{"formula": "CoO6Ta2", "sg": "C2/m, monoclinic", "case": "-2.4% biaxial strain in the (001) plane, other dimensions held", "xc": "DFT-PBEsol", "largest single-site spin moment (m_max) [μB]": 2.578, "elastic strain energy [meV/atom]": 15.26, "mean in-plane stress (negative in compression) [GPa]": -8.286}
{"formula": "AlC6Co10Ni12", "sg": "Fm-3m, cubic", "xc": "DFT-PBE", "largest single-site spin moment (m_max) [μB]": 1.970}
{"formula": "Cr2CuO4", "sg": "Fd-3m, cubic", "xc": "DFT (LDA)", "largest single-site spin moment (m_max) [μB]": 2.137, "experimental value": "Cr2CuO4 (Fddd): ordered moment = 2.61 μB (for Cr, 2 K, neutron powder diffraction)"}
{"formula": "Cd3MnAs2I2", "sg": "P3m1", "case": "spins alternating (0001) planes", "xc": "DFT-HSE06", "largest single-site spin moment (m_max) [μB]": 4.469}
{"formula": "Br4FeRb", "sg": "P4/mmm, tetragonal", "xc": "DFT-HSE06", "largest single-site spin moment (m_max) [μB]": 3.915}
{"formula": "PbFe2ZrO6", "sg": "R3", "xc": "PBE+U", "largest single-site spin moment (m_max) [μB]": 4.143}
{"formula": "CrO", "sg": "P42/mmc, tetragonal", "case": "-1.6% biaxial strain in the (001) plane", "xc": "DFT-r2SCAN", "largest single-site spin moment (m_max) [μB]": 3.375, "elastic strain energy [meV/atom]": 3.612, "mean in-plane stress (negative in compression) [GPa]": -2.886}
{"formula": "FeP2S6V", "sg": "C2, monoclinic", "xc": "DFT-PBEsol", "largest single-site spin moment (m_max) [μB]": 2.957}
{"formula": "BiMn2O6Sc", "sg": "R3, rhombohedral", "case": "-2.4% biaxial strain in the (0001) plane", "xc": "LDA+U", "largest single-site spin moment (m_max) [μB]": 4.350, "elastic strain energy [meV/atom]": 13.47, "mean in-plane stress (negative in compression) [GPa]": -7.915}
{"formula": "AlCoNb", "sg": "Amm2, orthorhombic", "xc": "DFT-PBE", "largest single-site spin moment (m_max) [μB]": 0.010}
{"formula": "BrGdO", "sg": "P4/nmm, tetragonal", "case": "-3% biaxial strain in the (001) plane", "xc": "RPBE+D3(BJ)", "largest single-site spin moment (m_max) [μB]": 6.983}
{"formula": "LiGdMo2O8", "sg": "P2/c", "xc": "PBE+U", "largest single-site spin moment (m_max) [μB]": 6.840}
{"formula": "Ba2O6RuSn", "sg": "C2/m, monoclinic", "xc": "DFT-PBEsol", "largest single-site spin moment (m_max) [μB]": 1.242}
{"formula": "Gd4Ge6Os7", "sg": "Im-3m, cubic", "xc": "PBE+U", "largest single-site spin moment (m_max) [μB]": 6.880}
{"formula": "LuNi6Zn6", "sg": "P6/mmm, hexagonal", "xc": "DFT-PBE", "largest single-site spin moment (m_max) [μB]": 0.000}
{"formula": "rutile NiF2", "sg": "P42/mnm", "xc": "DFT (LDA)", "largest single-site spin moment (m_max) [μB]": 1.513, "experimental value": "ordered moment = 2 μB (rutile, for Ni)"}
{"formula": "MnO", "sg": "P42/mmc, tetragonal", "xc": "DFT-HSE06", "remark": "not the ground state", "largest single-site spin moment (m_max) [μB]": 3.096, "experimental value": "MnO (Fm-3m): ordered moment = 4.79 μB (for Mn)"}
{"formula": "HfZr2MoO8", "sg": "Pmm2", "xc": "DFT-PBE", "largest single-site spin moment (m_max) [μB]": 1.686}
{"formula": "Ca2NiAlO5", "sg": "Ima2", "xc": "PBE+U", "largest single-site spin moment (m_max) [μB]": 1.490}
{"formula": "Y2CoP3", "sg": "P6/mmm", "xc": "DFT-PBE", "largest single-site spin moment (m_max) [μB]": 0.000}
{"formula": "Fe3Li4O6", "sg": "P1, triclinic", "xc": "PBE+U", "largest single-site spin moment (m_max) [μB]": 4.230}
{"formula": "AlFeLa2O6", "sg": "P4/mmm, tetragonal", "case": "at 12 GPa", "xc": "DFT (LDA)", "remark": "doubtful", "largest single-site spin moment (m_max) [μB]": 1.856}
{"formula": "SrNi2B2O6", "sg": "I4/mcm", "xc": "PBE+U", "largest single-site spin moment (m_max) [μB]": 1.770}
{"formula": "Cr3O10Sr5", "sg": "I4/mmm, tetragonal", "xc": "PBE+U", "largest single-site spin moment (m_max) [μB]": 3.500}